Simulation summary

Sc$_{3}$AgZn$_{2}$ in P-3m1, no. 164 was studied in PET-OMat-S (machine-learned potential) (remark: without LO-TO splitting), where its highest-frequency Γ mode without LO–TO splitting equals 204 cm-1.
TaRu$_{5}$CoAl$_{5}$ in I-4m2, no. 119 was studied in DFT (PBEsol) (remark: without LO-TO splitting), where its highest-frequency Γ mode without LO–TO splitting equals 372 cm-1.
Within MACE-MPA-0 (machine-learned potential), Hf$_{3}$Cr$_{2}$In$_{3}$ in Immm, no. 71 (remark: not the ground state; doubtful: it relaxed to a cell whose proportions differ from the given one's by over 8%; without LO-TO splitting) is found to have a highest-frequency Γ mode without LO–TO splitting of 226 cm-1.
Within DFT (PBEsol), CrPt$_{12}$Zn$_{3}$ in P4/mmm, no. 123 (remark: without LO-TO splitting) is found to have a highest-frequency Γ mode without LO–TO splitting of 226 cm-1.
Within PET-MAD-S 1.6+D3(BJ) (machine-learned potential), In3GaP2Sb2 in Cm (remark: without LO-TO splitting) is found to have a highest-frequency Γ mode without LO–TO splitting of 325 cm-1.
Within PET-OMat-S (machine-learned potential), Au$_{9}$ZnGa$_{2}$ in P4/mmm, no. 123 (remark: without LO-TO splitting) is found to have a highest-frequency Γ mode without LO–TO splitting of 128 cm-1.
Within PET-OMat-S (machine-learned potential), W$_{2}$Ir$_{3}$Co$_{3}$ in Pm, no. 6 (remark: without LO-TO splitting) is found to have a highest-frequency Γ mode without LO–TO splitting of 246 cm-1.
Within EAM (force field), TiW$_{8}$ in I4/mmm, no. 139 (remark: without LO-TO splitting) is found to have a highest-frequency Γ mode without LO–TO splitting of 284 cm-1.
Within rigid-ion Morse (force field), Mg$_{6}$TiO$_{8}$ in Fm-3m, no. 225 (-1% [001] uniaxial strain) (remark: without LO-TO splitting) is found to have a highest-frequency Γ mode without LO–TO splitting of 783 cm-1.
PdAu$_{2}$Al$_{4}$ in R-3m, no. 166 was studied in SevenNet-l3i5 (machine-learned potential) (remark: without LO-TO splitting), where its highest-frequency Γ mode without LO–TO splitting equals 277 cm-1.
TiPt$_{2}$Al in P4/mmm, no. 123 (biaxial ε$_{∥}$ = -1%, (001) plane) was studied in HSE06 hybrid DFT (remark: without LO-TO splitting), where its highest-frequency Γ mode without LO–TO splitting equals 372 cm-1.
InGa$_{4}$N$_{3}$Sb$_{2}$ in Imm2, no. 44 was studied in MACE-MPA-0 (machine-learned potential) (remark: without LO-TO splitting), where its highest-frequency Γ mode without LO–TO splitting equals 501 cm-1.
Ti3Ru4Ni2Al3 in P3m1 was studied in PET-OMat-S (machine-learned potential) (remark: without LO-TO splitting), where its highest-frequency Γ mode without LO–TO splitting equals 332 cm-1.
Within PET-MAD-S 1.6 (machine-learned potential), BaLuTe$_{2}$Br in P4/mmm, no. 123 (remark: without LO-TO splitting) is found to have a highest-frequency Γ mode without LO–TO splitting of 218 cm-1.
Within SevenNet-0 (machine-learned potential), Y$_{2}$CoPt$_{3}$Si$_{4}$ in P-4m2, no. 115 (remark: without LO-TO splitting) is found to have a highest-frequency Γ mode without LO–TO splitting of 376 cm-1.
Sc$_{2}$LiGa$_{2}$ in P4/mbm, no. 127 was studied in DFT (PBEsol) (remark: without LO-TO splitting), where its highest-frequency Γ mode without LO–TO splitting equals 406 cm-1.
HfSiO$_{4}$ in Cmmm, no. 65 was studied in DFT (PBEsol) (remark: without LO-TO splitting), where its highest-frequency Γ mode without LO–TO splitting equals 847 cm-1. Measurements on HfSiO4 (I41/amd) find a highest zone-centre phonon of 1022 cm⁻¹ (powder, Raman spectroscopy).
Within DFT (PBEsol), Rh2AuGe in Fm-3m (remark: without LO-TO splitting) is found to have a highest-frequency Γ mode without LO–TO splitting of 190 cm-1.
Within SevenNet-l3i5 (machine-learned potential), GaCdBi$_{2}$ in Fm-3m, no. 225 (remark: without LO-TO splitting) is found to have a highest-frequency Γ mode without LO–TO splitting of 76 cm-1.
Within SevenNet-0 (machine-learned potential), Ca$_{3}$SnO$_{5}$ in I4/mcm, no. 140 (remark: without LO-TO splitting) is found to have a highest-frequency Γ mode without LO–TO splitting of 718 cm-1.
Within PET-OMat-S (machine-learned potential), SnCdTeSe in P4/mmm, no. 123 (remark: without LO-TO splitting) is found to have a highest-frequency Γ mode without LO–TO splitting of 124 cm-1.
CsB$_{3}$S$_{5}$ in P1, no. 1 was studied in PET-OMat-S (machine-learned potential) (remark: without LO-TO splitting), where its highest-frequency Γ mode without LO–TO splitting equals 942 cm-1.
Within MACE-MPA-0 (machine-learned potential), Mg$_{2}$Cd$_{2}$ZnTe$_{5}$ in Cm, no. 8 (remark: without LO-TO splitting) is found to have a highest-frequency Γ mode without LO–TO splitting of 243 cm-1.
Within PET-OMAD-S (machine-learned potential), Pb$_{3}$Au$_{2}$Hg$_{2}$Sb$_{4}$ in P-3m1, no. 164 (remark: without LO-TO splitting) is found to have a highest-frequency Γ mode without LO–TO splitting of 113 cm-1.
Within r2SCAN meta-GGA, Hf$_{3}$ZrO$_{8}$ in P-42m, no. 111 (remark: without LO-TO splitting) is found to have a highest-frequency Γ mode without LO–TO splitting of 729 cm-1.
Within GFN1-xTB (tight binding), Pd$_{7}$Cu in I4/mmm, no. 139 (remark: without LO-TO splitting) is found to have a highest-frequency Γ mode without LO–TO splitting of 188 cm-1.
Nb$_{4}$InSnC$_{2}$ in P-6m2, no. 187 was studied in PET-OMAD-S (machine-learned potential) (remark: without LO-TO splitting), where its highest-frequency Γ mode without LO–TO splitting equals 637 cm-1.
BiCo$_{2}$F$_{9}$ in P321, no. 150 was studied in PET-OMat-S (machine-learned potential) (remark: without LO-TO splitting), where its highest-frequency Γ mode without LO–TO splitting equals 573 cm-1.
Within DFT (PBEsol), NpFe2Si2 in I4/mmm (remark: without LO-TO splitting) is found to have a highest-frequency Γ mode without LO–TO splitting of 431 cm-1.
SrTa$_{7}$O$_{9}$ in P4/mmm, no. 123 was studied in MACE-MPA-0 (machine-learned potential) (remark: without LO-TO splitting), where its highest-frequency Γ mode without LO–TO splitting equals 510 cm-1.
GaAlPAs in P3m1, no. 156 (biaxially strained by +3% in the (0001) plane, cell otherwise fixed) was studied in DFT (PBEsol) (remark: without LO-TO splitting), where its highest-frequency Γ mode without LO–TO splitting equals 382 cm-1.
Within SevenNet-l3i5 (machine-learned potential), VRhTe in F-43m (remark: without LO-TO splitting) is found to have a highest-frequency Γ mode without LO–TO splitting of 168 cm-1.